First-principles data

Task: estimate the r2SCAN result for TiNbMo5 (Fmm2) (+1% uniaxial strain along [010], other dimensions held).
Answer: DOS within ~0.2 eV of E_F 0.802 states/eV per atom, strain-induced change in total energy 1.466 meV per atom and uniaxial stress (tension positive) 3.389 GPa

Q: What does r2SCAN give for VMoNi8 (P4/m, tetragonal) (-1.6% uniaxial strain parallel to [100])?
A: The volume per atom is 11 Å³/atom.

Task: estimate the PBEsol result for Ni5In2 (Cccm) (+1.5% biaxial strain in the (001) plane).
Answer: DOS within ~0.4 eV of E_F 1.059 states/eV per atom, strain-induced change in total energy 4.967 meV per atom and average in-plane normal stress (+ tensile, − compressive) 3.833 GPa

Task: estimate the PBEsol result for IrRh2Pt12 (I4/m, tetragonal).
Answer: DOS within ~0.4 eV of E_F 1.514 states/eV per atom

Task: estimate the WC result for Ta2O5 (C2/m) (-2.25% biaxial strain in the (010) plane, other dimensions held).
Answer: hole effective mass (harmonic mean over directions) 1.221 m_0

Q: What does BEEF-vdW give for CaCe2O4 (Fd-3m, cubic)?
A: The total magnetic moment per atom is 0.3 μB per atom.

Q: What does PBEsol give for YCo5 (P6/mmm) (+1.5% shear strain between [11-20] and [1-100])?
A: The theoretical bandgap is 0.0 eV.

Task: estimate the r2SCAN-L result for AgSc2CSn (P4/mmm, tetragonal).
Answer: R at 589 nm 47.12 %, refractive index n (λ = 589 nm) 3.015, extinction coefficient at 589 nm 2.586, refractive index n (λ = 193 nm) 1.480 and extinction coefficient at 193 nm 1.889

Q: What does SevenNet-0 (machine-learned potential) give for KCaTa2O6 (Cmmm)?
A: The lowest ω_opt(Γ) (< 0 if imaginary) is -68.62 cm^-1.

Q: What does r2SCAN give for CsNa2NbO4 (I-42m) (remark: doubtful)?
A: The hole effective mass (harmonic mean over directions) is 2.507 m_0.

Task: estimate the r2SCAN result for NbVB6 (Cm, monoclinic).
Answer: DOS within ~0.2 eV of E_F 0.138 states/eV per atom

Experiment gives CuAlS2 (I-42d) an electron mass of 0.12 m_e (single crystal, exciton reflectivity analysis).
Q: What does mBJ give for chalcopyrite CuAlS2 (I-42d, tetragonal) (remark: doubtful: the result may have an error that comes from the set-up or the analysis)?
A: The electron effective mass is 0.36 m_0.

Q: What does HSE06 give for Ta2W3Mo2 (R-3m, rhombohedral) ((0001) biaxial strain, ε_∥ = +2%, ε_⊥ = 0)?
A: The DOS within ~0.2 eV of E_F is 0.345 states/eV per atom, the strain-induced change in total energy is 24.86 meV per atom and the average in-plane normal stress (+ tensile, − compressive) is 11.65 GPa.

Task: estimate the PBEsol result for LiSnNO (Pmmn, orthorhombic) (at the lattice parameters of LiTiNO).
Answer: Debye temperature derived from elastic moduli 667.7 K

Q: What does r2SCAN give for SnGe3Te4 (Pmmm, orthorhombic)?
A: The volume per atom is 28 Å³/atom.

When MoP (P-6m2) is measured, the band gap is 0 eV (a metal, no gap).
Task: estimate the SOGGA11 result for MoP (I41md).
Answer: theoretical bandgap 0.0 eV